orthorhombic AlPd2 (Pnma) was studied in optB88-vdW, where its average volume per atom equals 14.7 Å^3/atom. Within vdW-DF-cx, calcite-type FeCO3 is found to have an average volume per atom of 9.5 Å^3/atom. In the lab, it shows a volume of 9.75 Å³/atom (diffraction). Within optB86b-vdW, Heusler MnRu2Si (Fm-3m) is found to have an average volume per atom of 12.7 Å^3/atom. scacchite (MnCl2) (R-3m) was studied in revPBE, where its average volume per atom equals 32.3 Å^3/atom. Within AM05, AlB2-type TaB2 (P6/mmm) is found to have an average volume per atom of 9.0 Å^3/atom. When TaB2 (P6/mmm) is measured, the volume is 8.93 Å³/atom (diffraction). tetragonal InCsCl3 (I4/m) was studied in hybrid DFT (HSE06), where its average volume per atom equals 33.4 Å^3/atom. orthorhombic Sn3CdCs2Se8 (P212121) was studied in DFT-PBE, where its average volume per atom equals 37.8 Å^3/atom. When Sn3CdCs2Se8 (P212121) is measured, the volume is 33.44 Å³/atom (293 K, diffraction). rutile MnF2 (P42/mnm) was studied in DFT-PBE, where its average volume per atom equals 13.5 Å^3/atom. When it is measured, the volume is 13.10 Å³/atom (diffraction). C14 HfMn2 (P63/mmc) was studied in PET-OMat (a learned potential that was trained on PBE), at its own relaxed structure and not DFT's, where its average volume per atom equals 14.0 Å^3/atom. As measured, it has a volume of 14.79 Å³/atom (diffraction). Within r2SCAN+D3, WAl4 (Cm) is found to have an average volume per atom of 15.6 Å^3/atom. aragonite (CaCO3) was studied in PBE0, where its average volume per atom equals 11.4 Å^3/atom. Measurements on it find a volume of 11.35 Å³/atom (diffraction). Within MS2, rock-salt AgBr (Fm-3m) is found to have an average volume per atom of 23.8 Å^3/atom. When AgBr (Fm-3m) is measured, the volume is 24.04 Å³/atom (diffraction).